| formula | symmetry | case | theory | remark | result | observed |
|---|---|---|---|---|---|---|
| Ru2MoTi | P4/mmm | +2% uniaxial deformation along [001] | AM05 | - | density of states within about 0.2 eV of the Fermi level 0.770 states/eV per atom; mean Fermi velocity 4.409 10⁵ m/s | - |
| TiN | - | under biaxial strain of -1.5% in the (001) plane | LDA | - | density of states within about 0.2 eV of the Fermi level 0.379 states/eV per atom; mean Fermi velocity 7.623 10⁵ m/s; energy relative to the unstrained cell 11.29 meV/atom; mean in-plane stress, positive in tension -12.75 GPa | - |
| rocksalt NbN | - | - | GGA-PBE | - | density of states within about 0.2 eV of the Fermi level 0.493 states/eV per atom; mean Fermi velocity 8.340 10⁵ m/s | - |
| Rb4Si2GeCS2 | Cm | - | GGA-PBE | - | volume 29.0 Å³/atom | - |
| NaZnP | P4/nmm | +3% uniaxial strain along [001] | GGA-PBEsol | - | lattice constant a 3.988 Å; lattice constant c 7.052 Å; density 3.534 g/cm³; mean distance to the nearest neighbour 2.652 Å; shortest distance from P to its first shell of neighbours 2.478 Å; longest distance from P to its first shell of neighbours 2.478 Å | unstrained NaZnP (P4/nmm): a = 4.066 Å |
| BeHg3O4 | I-42m | - | GGA-PBEsol | doubtful | density of states within about 0.2 eV of the Fermi level 0.090 states/eV per atom | - |
| α-WC | - | - | PET-OMAD-S (machine-learned potential) | - | formation energy -0.24 eV/atom | formation enthalpy = -37.7 kJ/mol (298 K) |
| Al4PtVTi2 | Pmmm | under 4 GPa | PW91 | - | magnetic moment 0.25 μB/atom | - |
| antiperovskite GaCr3N | - | under biaxial strain of -3.6% in the (001) plane | SevenNet-0 (machine-learned potential) | without LO-TO splitting | highest zone-center phonon 725 cm-1 | - |
| ordered Sn0.5Ge0.5 | I-4m2 | - | GGA-PBEsol | - | density of states within about 0.2 eV of the Fermi level 0.429 states/eV per atom; mean Fermi velocity 12.55 10⁵ m/s | - |
| AlScO3 | C2/m | - | SevenNet-0+D3(BJ) (machine-learned potential) | - | shear modulus (Hill average) 69.81 GPa; Young's modulus (Hill average) 181.2 GPa; Poisson's ratio (Hill average) 0.298; longitudinal speed of sound in a polycrystal 8.309 km/s; transverse speed of sound in a polycrystal 4.456 km/s; elastic Debye temperature 659.6 K | AlScO3 (perovskite, Pnma): shear modulus = 140 GPa (isotropic aggregate), longitudinal speed of sound = 10.08 km/s (isotropic aggregate), transverse speed of sound = 5.72 km/s (isotropic aggregate value) |
| HfZrTiN3 | P3m1 | - | PET-MAD-S 1.6 (machine-learned potential) | - | lowest optical phonon at the zone centre (negative if imaginary) 115.8 cm⁻¹ | - |
| hexagonal La2O3 | P-3m1 | under 6 GPa | PBE0@PBE | - | calculated smallest direct gap 6.510 eV | La2O3 (C-form, Ia-3): optical gap = 5.6 eV (film, onset of strong absorption, UV absorption edge) |
| SrFe2P4O14 | P-1 | spins alternating (001) planes | GGA-PBE | - | volume 12.9 Å³/atom | SrFe2P4O14 (P-1): volume = 12.15 Å³/atom (298 K, diffraction) |
| GeSiO4 | Cmmm | -2% biaxial strain in the (001) plane | PET-OMat-S (machine-learned potential) | without LO-TO splitting | highest zone-center phonon 876 cm-1 | - |
| Sc7Mg | P-6m2 | under biaxial strain of +2.4% in the (0001) plane | GGA-PBEsol | - | density of states within about 0.2 eV of the Fermi level 1.884 states/eV per atom | - |